First-principles data

Calculations on the D022 Pd3Ta(100) surface (I4/mmm) (3.9 Å thin film) with GGA-PBE yield a surface formation energy of 1.9 J/m^2.
With GGA-PBE, we obtain for the Cu2Ni(001) surface (Immm) (11.2 Å thin film) (remark: doubtful: it includes the strain energy of another functional's geometry) a surface formation energy of 1.6 J/m^2.
Calculations on the hcp elemental cadmium(0001) surface (11.3 Å thin film) with GGA-PBEsol (remark: doubtful: the k-mesh, or the interpolation on it, may be too coarse) yield a WF of 4.1 eV. Experimentally, Cd (hexagonal close packed, P63/mmc) has a work function of 4.22 eV.
With r²SCAN, we obtain for the Ta6C2N(11-20) surface (P312) (10.8 Å thin film) a density of states within about 0.2 eV of the Fermi energy of 0.505 states/eV per atom.
With PET-OMat-S (machine-learned potential), we obtain for the (11-20) surface of Cd5S3SeTe (R3m) (8.5 Å film) a surface formation energy of 0.2 J/m^2.
Calculations on the NiCo2Si6(11-20) surface (P-3m1) (7.5 Å thin film) with GGA-PBEsol yield a WF of 5.1 eV.
With r²SCAN+D3(BJ), we obtain for P substituting for Se (next to 2 Sn and 1 Ta) in TaSnS2Se2 (Pm) (1 in 8) a unit-cell edge length a of 5.982 angstrom, a cell length b of 3.602 angstrom, a c-axis lattice parameter of 6.590 angstrom, a mean dopant–neighbour distance over the 3 closest atoms of 2.540 angstrom and a change in cell volume per atom of -0.840 %.
Calculations on the neutral Al(i) defect in AlIn2Sb3 (P3m1) (24-atom simulation cell, with respect to the elemental phases) with LDA (remark: doubtful: it includes the strain energy of another functional's geometry) yield a ΔEf of 1.4 eV.
Calculations on the B8 magnesium telluride(10-10) surface (7.2 Å thin film) with HSE yield a calculated energy band gap of 2.2 eV. Experiment gives bulk MgTe (phase not stated) a band gap of 3.5 eV (approximate value).
With PBE+D3(BJ), we obtain for cadmium dichloride (CdCl2) (P-3m1) a GH of 9.83 GPa, an E_Hill of 25.45 GPa, a stiffness matrix element C11 of 54.82 GPa, a stiffness matrix element C12 of 21.68 GPa, a stiffness matrix element C13 of 10.26 GPa and a stiffness matrix element C33 of 20.09 GPa.
Calculations on the NiTiGeSi(100) surface (Pmn21) (7.7 Å thin film) with RPBE yield a density of states within about 0.2 eV of the Fermi energy of 0.566 states/eV per atom.
Calculations on a neutral Sr vacancy in SrPt2 (Fd-3m) (24-atom cell, Pt-rich) with GGA-PBEsol (remark: doubtful: it includes the strain energy of another functional's geometry) yield a ΔEf of 0.3 eV.
With GGA-PBEsol, we obtain for Co8NbTa2Ti (P3m1) a unit-cell edge length a of 4.693 angstrom and a c-axis lattice parameter of 7.622 angstrom.
Calculations on the Ta(V) defect in VZrC2 (R-3m) (1 of 7 replaced) with SevenNet-0 (machine-learned potential) yield a ΔE_sub of -0.5 eV.
With HSE06@PBE, we obtain for the MgCaC4(010) surface (Cm) (3.7 Å thin film) a calculated energy band gap of 4.7 eV.
With GGA-PBE, we obtain for a neutral Bi-on-Lu antisite in LuBi2O4Cl (P4/mmm) (32-atom cell, from the pure elements) a ΔEf of 6.6 eV.
Calculations on the OsMg2H6(111) surface (Fm-3m) (7.6 Å thin film) with GGA-PBEsol yield a film thickness (nucleus to nucleus) of 5.987 angstrom and a shortest interatomic contact of 1.698 angstrom.
Calculations on CdI2-type hafnium(IV) sulfide with GLLB-SC yield an electron effective mass m* of 0.66 m₀.
With PBE0@PBE, we obtain for the t-zirconium oxide(100) surface (3.6 Å thin film) an EA of 1.5 eV. Measurements on ZrO2 (phase not stated) find an electron affinity of 2.5 eV.
Calculations on the (110) surface of rock-salt RbH (Fm-3m) (12.6 Å film) with PBE+D4 yield a VBM depth below vacuum of 3.1 eV.
With revPBE, we obtain for InBTeF4 (F-43m) a density of states within about 0.4 eV of the Fermi energy of 0.161 states/eV per atom.
With PBE+D4, we obtain for BiSb3Se2S4 (Cm) (remark: doubtful: the gap is so narrow that the bands may be crossed or inverted) a calculated energy band gap of 0.0 eV.
With GGA-PBE, we obtain for the zincblende gallium monophosphide(110) surface (F-43m) (3.9 Å thin film) an EA of 3.7 eV. In the lab, the (110) surface of GaP (F-43m) shows an electron affinity of 3.74 eV ((110) face, photoemission ionisation energy less the band gap).
Calculations on the neutral Rh(P) defect in antifluorite dirhodium phosphide (24-atom host supercell) with GGA-PBE yield an average outward movement of the atoms coordinating the defect site of 0.110 angstrom and a largest displacement of a host atom of 0.110 angstrom.